Simulation summary

With r2SCAN, we obtain for ordered Ag2Te2.5S0.5 in Pmmn a cell volume per atom of 28.0 Å3/atom.
Calculations on the (011) surface of Li4Ba3Bi4 in Immm with r2SCAN yield a WF of 3.42 eV.
With r2SCAN, we obtain for ErThCo in P21/m a r2SCAN superconducting coherence length in the clean limit of 1121 nm, a clean-limit London penetration depth (r2SCAN) of 80 nm, a λ⟨ω²⟩ of 51.6 meV² and a r2SCAN logarithmically averaged phonon energy ħω_log of 8.1 meV.
Calculations on Li4CrCl6F in R3m (temperature: 300) with Boltzmann equation in r2SCAN+U yield an average frequency-normalised phonon broadening at 300 K from r2SCAN+U Boltzmann transport calculations of 6.90 % and a coherence fraction κ_C/κ_L at 300 K (r2SCAN+U, BTE) of 13.25 %.
With r2SCAN+rVV10, we obtain for stannite Cu2CdSiTe4 in I-42m a cell volume per atom of 27.6 Å3/atom.
Calculations on Ag2MgGeO4 in Pc with r2SCAN+rVV10 yield a bulk modulus K of 98 GPa.
With HSE06+D3, we obtain for Ge3 Se2 Te1 in P3m1 a magnetization M of 0.00 μB per atom.
Calculations on Cd2GeS4 in I-4 with r2SCAN yield a theoretical energy band gap of 2.16 eV.
With HSE06, we obtain for orthorhombic MgGeN2 in Pna21 a theoretical smallest direct band-gap energy E_g,dir of 4.15 eV. Measurements on MgGeN2 (Pna21) find a band gap of 4.28 eV (film, optical transmittance).
Calculations on the (40-3) surface of Th4B2C4O in C2/m with r2SCAN yield an E_surf of 1.45 J/m2.
Calculations on Ti4GaC3 MAX phase with r2SCAN yield an ω_p,mid/ω_p,max (principal values) of 1, a solar absorptance α_s (flat surface) of 47 %, a visible light transmission (VLT) at 200 nm film thickness of 0.00 %, a localized surface plasmon resonance quality factor −ε_1/ε_2 at 555 nm of 0.00, a reflectivity R(λ = 555 nm) of 52 % and a difference in %R between polarizations (λ = 555 nm) of 5 points.
Calculations on a (001) slab of monoclinic UFeGe in P21/m with r2SCAN yield an E_surf of 1.47 J/m2.
Calculations on a (11-20) slab of Be1 Dy1 Fe4 in P6/mmm with r2SCAN yield an E_surf of 2.03 J/m2.
Calculations on K3NaCr2O8 in C2/c with r2SCAN yield a bulk modulus K of 35 GPa.
Calculations on Al1 Hf1 Pt1 in P-62m with r2SCAN yield a shear modulus G of 50 GPa and a Young's modulus (Y) of 137 GPa.
Calculations on Be4 Cd1 Te5 in I-4 (pair: Be Cd) with a learned potential, in random cells that it relaxed and DFT didn't yield an ordering energy from a machine-learning potential, with cells relaxed by the potential rather than by DFT of 13 meV atom⁻¹.
Calculations on Mo2CrIr5 in Amm2 with r2SCAN yield a TDDFT absorption depth at 30.4 nm of 9.7 nm, a TDDFT absorption depth at 58.4 nm of 3.9 nm, a 30.4 nm reflectivity calculated with time-dependent DFT of 2.15 % and a 58.4 nm reflectivity calculated with time-dependent DFT of 33.7 %.
Calculations on Cu1 F7 Sr1 Zn1 in P21/c with r2SCAN+U yield a shear modulus G of 26 GPa and a Young's modulus (Y) of 69 GPa.
Calculations on a (112) slab of In4 La3 Mg7 in C2/m with r2SCAN+rVV10 yield a WF of 3.68 eV.
With r2SCAN+rVV10, we obtain for ordered Sr0.75Ca0.25O in Cmmm a heat of formation of -3.08 eV per atom.
Calculations on a (001) slab of Mg4 P3 Rb1 in P4/mmm with r2SCAN+rVV10 yield an E_surf of 0.36 J/m2.
Calculations on Hf7 O16 Sr2 in R-3 with DD-r2SCANH with spin-orbit coupling yield an energy by which the lowest direct gap exceeds the band gap with the DD-r2SCANH functional of 0.23 eV.
Calculations on Pb2 Pt3 Te2 in R-3m with r2SCAN yield a ρ of 12.44 g cm⁻³, an E_compound − E_competing phases of 108 meV atom⁻¹, a cohesive energy of the solid of 4.16 eV per atom and a DOS(E_F) of 0.42 per eV per atom.
With r2SCAN+rVV10, we obtain for a (01-12) slab of Al3 Cu1 Hf2 in R-3m an E_surf of 2.31 J/m2.